First-principles data

* M'-TaLuO₄ in P2/c: GAM (remark: doubtful: it relaxed to a cell whose proportions differ from the given one's by over 8%) formation energy per atom -2.8 eV per atom
* Fe₂Y₄In₃ in P2/m: DFT (r2SCAN) mean atomic volume 24 A^3/atom
* KIn3I4 in Cmmm: r2SCAN-L formation energy per atom -0.9 eV per atom
* Ni₂Ge in P6₃/mmc: DFT (PBEsol) formation energy per atom -0.3 eV per atom; vs measured: Ni2Ge (Pnma): formation enthalpy -110.1 kJ/mol
* InCu₂Ni₂Pd in P3m1: SevenNet-l3i5 (machine-learned potential) (remark: without LO-TO splitting) ω_max(Γ) 224 cm^-1
* IrRuY in Imma, -1.2% biaxial strain in the (001) plane: DFT (r2SCAN) strain energy per atom 3.559 meV/atom, average in-plane normal stress (+ tensile, − compressive) -2.606 GPa
* GaNBr in C2/m: optB86b-vdW effective mass of electrons 0.62 mₑ
* PbCO3 in Pmmn, at 8 GPa: rev-vdW-DF2 mean atomic volume 11 A^3/atom; vs measured: PbCO3 (Pnma) at ambient pressure: volume 13.54 Å³/atom (diffraction)
* Ni₆CrSb in P4/mmm, +1.6% uniaxial strain along [110]: MACE-MPA-0 (machine-learned potential) strain energy per atom 1.866 meV/atom, uniaxial stress (tension positive) 2.999 GPa
* OsF₆ in R-3: rVV10 average DOS within approximately ±0.2 eV of the Fermi level 0.920 states/eV per atom, DOS spin polarization near E_F 100 %, maximum atom-resolved spin moment 1.052 μ_B
* Zn₂Cd₂MgO₅ in C2: DFT (r2SCAN) absorption edge at α = 10 μm⁻¹ 2.855 eV, 589 nm reflectivity 12.11 %, 589 nm refractive index 1.982, optical extinction coefficient at a wavelength of 589 nm 0.356, 193 nm refractive index 1.818, optical extinction coefficient at a wavelength of 193 nm 0.514
* Ru₄Zr₂HfGe₄ in Immm: BEEF-vdW average DOS within approximately ±0.4 eV of the Fermi level 0.676 states/eV per atom
* AuBi2F8 in C2/m: DFT (PBEsol) density 8.181 g/cm^3, average distance from each atom to its closest neighbor 2.290 Å, lattice parameter a 15.20 Å, b 3.583 Å, c 5.955 Å, β (conventional cell) 106.3 degrees
* Ir₃Nb in P6₃/mmc: DFT (r2SCAN) lattice parameter a 5.544 Å, c 4.455 Å, density 18.75 g/cm^3, average distance from each atom to its closest neighbor 2.735 Å; vs measured: Ir3Nb (L12, Pm-3m): density 18.8 g/cm³
* IrFe₃N in Pm-3m: AM05 net spin moment 1.4 μB/atom
* Al₃NiPd₂Zr₃ in P-62m: DFT (r2SCAN) average DOS within approximately ±0.2 eV of the Fermi level 0.397 states/eV per atom